{"compound": "In2Ga2AlAs5", "space_group": "R3m", "method": "PET-OMAD-S (machine-learned potential)", "ΔHf [eV atom⁻¹]": -0.26}
{"compound": "L12 FePt3", "space_group": "Pm-3m", "system": "(001) biaxial strain, ε = -0.8%", "method": "HSE06", "remark": "not the ground state; without LO-TO splitting", "ω_max(Γ) [cm⁻¹]": 195}
{"compound": "LuCo2Ge2", "space_group": "Fmmm", "method": "PET-OMat-S (machine-learned potential)", "cell volume per atom [Å^3/atom]": 15.4}
{"compound": "3R-silver indium oxide", "system": "uniaxial [1-100] strain of +1.2%", "method": "HSE06", "cell parameter a [Å]": 3.322, "c [Å]": 18.85, "ρ [g cm⁻³]": 7.098, "⟨dNN⟩ [Å]": 2.107, "smallest first-neighbour distance of indium [Å]": 2.179, "distance from indium to the furthest atom in its first coordination sphere [Å]": 2.195, "observed": "unstrained AgInO2 (R-3m): a = 3.277, c = 18.878 Å (diffraction)"}
{"compound": "CsCl-type LiPd", "space_group": "Pm-3m", "system": "+1% biaxial strain in the (111) plane", "method": "LDA", "cell volume per atom [Å^3/atom]": 12.3, "observed": "unstrained LiPd (Pm-3m): volume 13.19 Å³/atom (diffraction)"}
{"compound": "AgZn2AlO4", "space_group": "I-42m", "method": "HLE16", "computed band gap [eV]": 2.41}
{"compound": "Nb4Ni", "space_group": "C2/m", "method": "MACE-MPA-0 (machine-learned potential)", "isotropic shear modulus μ (Hill approximation) [GPa]": 38.85, "polycrystalline Young's modulus (Hill) [GPa]": 108.8, "Voigt-Reuss-Hill Poisson ratio ν_VRH": 0.400, "polycrystalline P-wave velocity [km s⁻¹]": 5.251, "polycrystalline transverse sound velocity [km s⁻¹]": 2.141, "elastic-constant Debye temperature TD [K]": 281.4}
{"compound": "GaSb4P2As3", "space_group": "Imm2", "method": "GGA-PBEsol", "D(E) averaged from about 0.2 eV below to about 0.2 eV above EF [states/eV per atom]": 0.329}
{"compound": "SrCa5S2Se4", "space_group": "C2/m", "method": "HSE06", "remark": "doubtful: it includes the strain energy of another functional's geometry", "mixing enthalpy with respect to Immm Sr3SSe2 and Immm Ca3SSe2 [meV per atom]": 8.106}
{"compound": "In2Ga2AsSb3", "space_group": "Pmm2", "method": "GGA-PBEsol", "cell volume per atom [Å^3/atom]": 29.9}
{"compound": "GeSiO4", "space_group": "I-4", "method": "HSE12", "computed smallest direct gap [eV]": 7.388}
{"compound": "LaPdAl", "space_group": "P-6m2", "system": "keeping the LaPdGa lattice", "method": "r²SCAN+SOC", "D(E) averaged from about 0.2 eV below to about 0.2 eV above EF [states/eV per atom]": 0.787, "⟨vF⟩ [10⁵ m/s]": 4.483}
{"compound": "K2CdGeSe4", "space_group": "I-42m", "method": "GGA-PBEsol", "ΔHf [eV atom⁻¹]": -0.79}
{"compound": "NbNiSi", "space_group": "P4/nmm", "method": "r²SCAN", "ΔHf [eV atom⁻¹]": -0.72}
{"compound": "HgZn4STe4", "space_group": "I-4", "method": "HSE06", "lowest optical phonon frequency at Γ (imaginary shown as negative) [cm⁻¹]": 46.28}
{"compound": "HfTi2SiO8", "space_group": "Cmm2", "method": "MACE-MPA-0 (machine-learned potential)", "cell volume per atom [Å^3/atom]": 10.4}
{"compound": "V2PtSi2", "space_group": "Immm", "method": "HISS", "computed band gap [eV]": 0.00}
{"compound": "Ba4MgZn3Al2", "space_group": "Cm", "method": "HSE06", "cell volume per atom [Å^3/atom]": 31.9}
{"compound": "MgZr2Sn", "space_group": "I4/mmm", "method": "HSE06", "elastic modulus C13 [GPa]": 65.29, "elastic modulus C33 [GPa]": 146.3, "elastic modulus C44 [GPa]": 84.34, "Voigt-Reuss-Hill Poisson ratio ν_VRH": 0.252, "polycrystalline P-wave velocity [km s⁻¹]": 5.177, "polycrystalline transverse sound velocity [km s⁻¹]": 2.982}
{"compound": "Na3Ba3P2Sb", "space_group": "P-62m", "method": "GGA-PBEsol", "remark": "without LO-TO splitting", "ω_max(Γ) [cm⁻¹]": 196}
{"compound": "Al2PAs", "space_group": "R3m", "system": "+2.25% biaxial strain in the (0001) plane, other dimensions held", "method": "RS-DDH", "computed smallest direct gap [eV]": 2.606}
{"compound": "Sn2Ge2SSe3", "space_group": "R3m", "method": "HSE06", "computed band gap [eV]": 0.41}
{"compound": "W3Mo", "space_group": "P4/nmm", "method": "LDA", "remark": "doubtful", "D(E) averaged from about 0.2 eV below to about 0.2 eV above EF [states/eV per atom]": 0.476}
{"compound": "TiAl (titanium aluminide)", "space_group": "Pnma", "method": "LDA", "remark": "doubtful: it includes the strain energy of another functional's geometry", "ΔHf [eV atom⁻¹]": -0.40, "observed": "TiAl (L10 (γ), P4/mmm): formation enthalpy -75.3 kJ/mol (298 K)"}
{"compound": "cubic cadmium telluride", "system": "uniaxial [001] strain of +3%", "method": "RS-DDH", "computed smallest direct gap [eV]": 1.216, "observed": "unstrained CdTe (cubic, F-43m): band gap 1.44 eV (direct)"}
{"compound": "CsPdBr3", "space_group": "C2/m", "system": "(100) biaxial strain, ε = +3%", "method": "GGA-PBEsol", "remark": "doubtful", "average ε∞": 3.847, "long-wavelength index of refraction (isotropic average)": 1.961}
{"compound": "LaHBrI", "space_group": "R3m", "system": "at p = 1.5 GPa", "method": "HSE06+D3", "remark": "without LO-TO splitting", "ω_max(Γ) [cm⁻¹]": 1004}
{"compound": "InGa4Al2As7", "space_group": "R3m", "method": "PET-OMat-S (machine-learned potential)", "remark": "without LO-TO splitting", "ω_max(Γ) [cm⁻¹]": 359}
{"compound": "K2Au2ICl3", "space_group": "Cm", "method": "PET-OMAD-S (machine-learned potential)", "incompressibility [GPa]": 7}
{"compound": "PtPdNi2Si2", "space_group": "P4mm", "system": "-1.6% uniaxial strain along [001]", "method": "LDA", "D(E) averaged from about 0.2 eV below to about 0.2 eV above EF [states/eV per atom]": 0.139, "E_strain [meV per atom]": 2.702, "uniaxial stress σ (positive in tension) [GPa]": -4.525}
{"compound": "HgMg3S4", "space_group": "R3m", "method": "r²SCAN", "remark": "without LO-TO splitting", "ω_max(Γ) [cm⁻¹]": 394}
{"compound": "pyrochlore Lu2V2O7", "space_group": "Fd-3m", "system": "at 6 GPa", "method": "r²SCAN", "D(E) averaged from about 0.4 eV below to about 0.4 eV above EF [states/eV per atom]": 0.221, "spin polarization around the Fermi energy [%]": 99.97, "largest atomic spin magnetic moment [μ_B]": 0.879, "observed": "Lu2V2O7 (Fd-3m) at ambient pressure: ordered moment 0.97 μB (powder, for V, 5 K, SQUID saturation moment per V)"}